Compound; Space group; Case; Theory; Remark; Result; measured
CsAu3; P6/mmm, #191; -; r²SCAN; -; net magnetization 0.00 μ_B/atom; -
CaPbS2; P4/mmm, #123; -; r²SCAN; -; CBM effective mass 0.18 mₑ; -
lithium borohydride; Cc, #9; -; r2SCAN+rVV10; -; net magnetization 0.00 μ_B/atom; -
Hg2SnF6; P-1, #2; -; r2SCAN+rVV10; -; "crystal density 7.33 g/cc; energy of cohesion 3.30 eV per atom"; -
rubidium thiocyanate; Ima2, #46; -; r2SCAN+rVV10; -; cell volume per atom 23.3 Å^3/atom; -
GaAsBr; P-3m1, #164; -; HSE06 with spin-orbit coupling; -; "difference between the direct and fundamental band gaps (HSE06+SOC) 0.03 eV; HSE06 band gap reduction due to spin-orbit coupling 0.14 eV"; -
ruthenium diphosphide; Pnnm, #58; -; PET-MAD, harmonic (on a structure that the potential relaxed and DFT didn't); -; "MLIP-predicted lowest ω_opt(Γ) (< 0 if imaginary) 168 cm⁻¹; highest Γ-point phonon frequency without LO-TO splitting (machine-learning potential) 462 cm⁻¹; lowest cell-doubling zone-boundary phonon frequency (MLIP, imaginary modes shown as negative) 108 cm⁻¹; largest imaginary phonon frequency from a machine-learning potential (given as negative, 0 if none) 0 cm⁻¹; phonon ω_max (MLIP) 462 cm⁻¹; average vibrational frequency calculated with a machine-learned force field 268 cm⁻¹"; -
Rb2UTiO6; R3m, #160; -; r2SCANh; -; theoretical E_gap 3.07 eV; -
InSiHSe4; P2, #3; -; r2SCAN+rVV10; -; cell volume per atom 24.6 Å^3/atom; -
Y2N; I41/amd, #141; -; r²SCAN; -; "crystal density 5.09 g/cc; energy of cohesion 5.56 eV per atom; DOS at EF 0.393 per eV per atom"; -
CaGeS2; P21/m, #11; -; r²SCAN; -; "effective electron mass mn* in the direction of lowest mass 0.11 mₑ; maximum directional electron effective mass 3.90 mₑ; DOS effective mass of electrons mde 0.75 mₑ; interband spacing to the next-higher band at the electron band edge 1.41 eV; minimum energy separation to the next conduction band for states near the CBM 1.27 eV; splitting between the spin-up and spin-down conduction band minima 0.00 eV"; -
Ti3N2H; P-3m1; -; phonons alone in r2SCAN, at 300 K; -; electron λ_mfp (300 K, r2SCAN) 1.7 nm; -
aluminum diboride; P6/mmm, #191; -; r²SCAN; -; cell volume per atom 8.4 Å^3/atom; -
LaRuGeSi; Cmcm, #63; -; PBEsol, fully quasi-harmonic; -; full-QHA αV/3 at room temperature (PBEsol) 9.3 ppm/°C; -
LaScSe3; Cmcm, #63; -; r2SCAN+D4; -; "maximum zone-center phonon frequency without the nonanalytic correction 276 cm⁻¹; position of the strongest Raman peak 164 cm⁻¹; strongest-peak-to-total Raman area ratio A_peak/A_total 61 %"; -
KYSiS4; P21; -; HSE; -; theoretical direct band gap 3.88 eV; -
chalcopyrite copper aluminum disulfide; -; -; r²SCAN; -; net magnetization 0.00 μ_B/atom; -
TcIrB4; Pmm2, #25; -; r2SCAN with the coupling to phonons; -; electronic specific heat coefficient γ calculated with r2SCAN 6.16 mJ/(mol K²); -
CsGaOBr2; Pbcm, #57; temperature: 300; r²SCAN; -; "maximum directional lattice thermal conductivity at room temperature from the Boltzmann transport equation with r2SCAN 1.38 W/m·K; average lattice thermal conductivity κL at room temperature without isotope scattering (Boltzmann transport equation, r2SCAN) 0.75 W/m·K; four-phonon (4ph) share of scattering among the phonons responsible for heat transport at room temperature from the Peierls–Boltzmann equation in r2SCAN 17 %; phonon MFP at 50% of cumulative κL at room temperature from the Boltzmann transport equation with r2SCAN 3.9 nm"; -
Th2RhIrP2; Imm2, #44; -; r²SCAN; -; E_f -1.42 eV per atom; -
bismuth triborate; P2/c, #13; -; r²SCAN; without LO-TO splitting; maximum zone-center phonon frequency (no LO-TO splitting) 1496 cm⁻¹; BiB3O6 (C2): highest zone-centre phonon = 1484 cm⁻¹ (single crystal, 300 K, polarized infrared reflectivity)
KSnGeH; P3m1, #156; -; HSE; -; theoretical E_gap 1.01 eV; -
LiBaBi; P-6m2, #187; -; r2SCAN+rVV10; -; "DOS effective mass of electrons mde 0.25 mₑ; effective electron mass mn* in the direction of lowest mass 0.09 mₑ; maximum directional electron effective mass 0.52 mₑ; interband spacing to the next-higher band at the electron band edge 1.18 eV; m*_DOS,h 0.61 mₑ; hole effective mass in the lightest direction 0.09 mₑ"; -
delafossite AgAlO2; R-3m; gap: HSE06, wavelength: 532, thickness: 500; r2SCAN with independent particles and HSE06's gap, where absorption reaches 1 per μm; by direct transitions alone, 1.35 eV above the indirect gap; optical absorption edge taken at α = 1 μm⁻¹ 4.16 eV; -
rock-salt yttrium antimonide; Fm-3m, #225; -; r²SCAN; -; "phonon-limited resistivity at room temperature along the most conductive direction (r2SCAN) 24.29 μΩ·cm; maximum-to-minimum directional resistivity ratio from the r²SCAN functional 1; r2SCAN electron-phonon resistivity at 77 K in the Ziman approximation 3.85 μΩ·cm; temperature coefficient of the phonon-limited resistivity at room temperature in r2SCAN 0.36 % per K; Drude mean free time of electrons at room temperature from the r2SCAN functional 45.4 fs; unscreened plasma frequency ωp from the r²SCAN functional 2.11 eV"; -
Lu4RuTe2; I4/mcm, #140; -; r2SCAN+rVV10; -; theoretical E_gap 0.00 eV; -
Mg2PdGa; F-43m, #216; -; r²SCAN; -; theoretical E_gap 0.00 eV; -
TaNI; Pmmn; -; r2SCAN+rVV10; -; "crystal density 8.18 g/cc; decomposition energy (negative if stable) 99 meV per atom; energy of cohesion 5.80 eV per atom; DOS at EF 0.23 per eV per atom"; -
SrPr4Pt5; Cmcm, #63; -; r²SCAN; -; "minimum directional plasma frequency 1.85 eV; largest principal plasma frequency 4.94 eV; rms Fermi velocity 5.13 10⁵ m/s; ρλ 17.0 10⁻¹⁶ Ω m²; ρλ along the best axis 11.3 10⁻¹⁶ Ω m²; resistivity–mean free path product along the least favorable axis 66.6 10⁻¹⁶ Ω m²"; -
Th2AsS; R-3m, #166; -; r²SCAN; -; net magnetization 0.00 μ_B/atom; -
Cs2PbF4; I4/mmm, #139; -; HSE06, on the structure from r2SCAN; -; high-frequency dielectric constant (HSE06) 2.46; -
thorium diboride; P6/mmm, #191; -; GGA-PBEsol; -; net magnetization 0.00 μ_B/atom; -